ZnFe3S4 (space group #215) by MACE-MPA-0 (machine-learned potential) (remark: not the ground state) -> longitudinal speed of sound in a polycrystal 3.620 km/s, transverse speed of sound in a polycrystal 1.714 km/s, elastic Debye temperature 218.5 K
TiRu4In (space group #216) by PET-OMat-S (machine-learned potential) -> longitudinal speed of sound in a polycrystal 5.205 km/s, transverse speed of sound in a polycrystal 2.111 km/s, elastic Debye temperature 283.1 K
Rb2NbCl6 (space group #225) by PET-MAD-S 1.6 (machine-learned potential) -> longitudinal speed of sound in a polycrystal 2.802 km/s, transverse speed of sound in a polycrystal 1.564 km/s, elastic Debye temperature 169.8 K
V3GaC (space group #221) by HSE (remark: doubtful) -> longitudinal speed of sound in a polycrystal 7.662 km/s, transverse speed of sound in a polycrystal 4.697 km/s, elastic Debye temperature 653.4 K
InAl4AsPSb3 (space group #1), P1-ordered, unlike-pair fraction 80% by PET-OMAD-S+D3(BJ) (machine-learned potential) -> longitudinal speed of sound in a polycrystal 4.670 km/s, transverse speed of sound in a polycrystal 2.480 km/s, elastic Debye temperature 279.2 K
ordered MnSe0.75S0.25 (space group #215), keeping the Mg4Se3S lattice by SevenNet-0 (machine-learned potential) -> longitudinal speed of sound in a polycrystal 4.345 km/s, transverse speed of sound in a polycrystal 1.976 km/s, elastic Debye temperature 223.8 K
K2PdH6 (space group #225) by PET-MAD-S 1.6 (machine-learned potential) -> longitudinal speed of sound in a polycrystal 3.770 km/s, transverse speed of sound in a polycrystal 2.250 km/s, elastic Debye temperature 302.9 K
VCd3 (space group Pm-3m), on the lattice of NbCd3 by MACE-MPA-0 (machine-learned potential) -> longitudinal speed of sound in a polycrystal 3.507 km/s, transverse speed of sound in a polycrystal 1.757 km/s, elastic Debye temperature 217.8 K
NbRuCoAl (space group #216) by PET-OMat-S (machine-learned potential) -> longitudinal speed of sound in a polycrystal 6.043 km/s, transverse speed of sound in a polycrystal 3.020 km/s, elastic Debye temperature 416.4 K
W (space group Pm-3n) by MACE-MPA-0 (machine-learned potential) -> longitudinal speed of sound in a polycrystal 4.607 km/s, transverse speed of sound in a polycrystal 2.082 km/s, elastic Debye temperature 276.4 K; vs experiment: W (Pm-3n): longitudinal speed of sound = 4.907 km/s (film, picosecond ultrasonics); W (bcc, Im-3m): transverse speed of sound = 2870 m/s; W (phase not stated): Debye temperature = 400 K (low-temperature limit, approximate)
TiMo2Mn (space group #216) by PET-OMat-S (machine-learned potential) -> longitudinal speed of sound in a polycrystal 6.060 km/s, transverse speed of sound in a polycrystal 3.010 km/s, elastic Debye temperature 412.7 K
Co5Si6 (space group #71) by r²SCAN -> longitudinal speed of sound in a polycrystal 7.268 km/s, transverse speed of sound in a polycrystal 3.705 km/s, elastic Debye temperature 556.3 K
CoPtAs (space group #216) by PET-OMat-S (machine-learned potential) -> longitudinal speed of sound in a polycrystal 4.123 km/s, transverse speed of sound in a polycrystal 1.492 km/s, elastic Debye temperature 203.2 K
MnFe4Pt3Co4 (space group #47) by r²SCAN -> longitudinal speed of sound in a polycrystal 4.752 km/s, transverse speed of sound in a polycrystal 2.271 km/s, elastic Debye temperature 324.6 K
ScTiPbN (space group #187) by GGA-PBEsol -> longitudinal speed of sound in a polycrystal 5.213 km/s, transverse speed of sound in a polycrystal 3.013 km/s, elastic Debye temperature 396.7 K
rock-salt mercury sulfide by rev-vdW-DF2 -> longitudinal speed of sound in a polycrystal 3.314 km/s, transverse speed of sound in a polycrystal 1.472 km/s, elastic Debye temperature 178.7 K; vs experiment: HgS (cinnabar, P3121): longitudinal speed of sound = 2.4 km/s, transverse speed of sound = 1.27 km/s; HgS (phase not stated): Debye temperature = 152 K (calorimetric, extrapolated to 0 K)
V7Cu (space group #229) by PET-OMAD-S (machine-learned potential) -> longitudinal speed of sound in a polycrystal 5.714 km/s, transverse speed of sound in a polycrystal 2.427 km/s, elastic Debye temperature 350.0 K
Mn2Ir4InAl (space group #123) by GGA-PBEsol -> longitudinal speed of sound in a polycrystal 4.846 km/s, transverse speed of sound in a polycrystal 2.400 km/s, elastic Debye temperature 330.8 K
NbFe3 (space group Pm-3m), on the lattice of VFe3 by MACE-MPA-0 (machine-learned potential) -> longitudinal speed of sound in a polycrystal 6.559 km/s, transverse speed of sound in a polycrystal 3.080 km/s, elastic Debye temperature 462.5 K
TiTa3 (space group #225) by SevenNet-l3i5 (machine-learned potential) -> longitudinal speed of sound in a polycrystal 3.724 km/s, transverse speed of sound in a polycrystal 1.072 km/s, elastic Debye temperature 139.1 K
Co5CuAl6 (space group #65) by GGA-PBEsol -> longitudinal speed of sound in a polycrystal 6.730 km/s, transverse speed of sound in a polycrystal 3.547 km/s, elastic Debye temperature 522.8 K
EuZn (space group Pnma) by GGA-PBEsol -> longitudinal speed of sound in a polycrystal 2.651 km/s, transverse speed of sound in a polycrystal 1.239 km/s, elastic Debye temperature 140.7 K
PuIn3 (space group #221) by r²SCAN (remark: not the ground state; doubtful) -> longitudinal speed of sound in a polycrystal 3.232 km/s, transverse speed of sound in a polycrystal 1.913 km/s, elastic Debye temperature 215.0 K
NaBa2O6At (space group #225) by PET-MAD-S 1.6 (machine-learned potential) -> longitudinal speed of sound in a polycrystal 4.815 km/s, transverse speed of sound in a polycrystal 2.841 km/s, elastic Debye temperature 377.8 K